According to DFT-LDA, the (11-20) surface of Cd2STe (space group P3m1) (4.3 Å film) has an IP of 5.95 eV.
At the HSE03 level, the (001) surface plane of AlTaO4 (space group C2/m) (d_slab = 6.1 Å) shows an IP of 7.76 eV.
At the DFT-LDA level, the (100) surface of SnGe (space group Pmma) (6.5 Å film, hydrogen-capped) shows an IP of 4.69 eV.
At the HSE06@PBE level, a sheet of LaI3 (space group R-3) (2 layers) shows an IP of 7.30 eV.
According to HSE06@PBE, the (10-10) surface of BaCl2 (space group P-62m) (20.8 Å film) has an IP of 7.81 eV.
At the HSE06@PBE level, a (001)-oriented film of MgS (thickness of about 10 Å, with substitution of the outermost Mg by Cd) shows an IP of 5.38 eV.
At the revTPSS level, the (001) surface of rutile GeO2 (space group P42/mnm) (5.8 Å film) shows an IP of 8.17 eV.
At the GGA-PBE level, a (110)-oriented film of MoCoSi (slab thickness of about 8 Å, surface indexed in the ordered cell) shows an IP of 4.74 eV.
According to HSE06+D3(BJ), the (11-20) surface plane of Al3PAsSb (space group P3m1) (d_slab = 4.1 Å) has an IP of 6.03 eV.
At the r²SCAN level, the (110) surface plane of KCl (d_slab = 11.3 Å) shows an IP of 6.05 eV. In the lab, KCl (Fm-3m) shows an ionisation energy of 8.6 eV (slow-electron absorption).
At the PBE+D3 level, an atomically thin sheet of ordered In0.5Ga0.5S (space group R3m) (3 layers thick) (remark: doubtful) shows an IP of 6.25 eV.
According to r²SCAN, the (001) surface plane of InI (space group Cmcm) (d_slab = 11.7 Å) has an IP of 5.49 eV.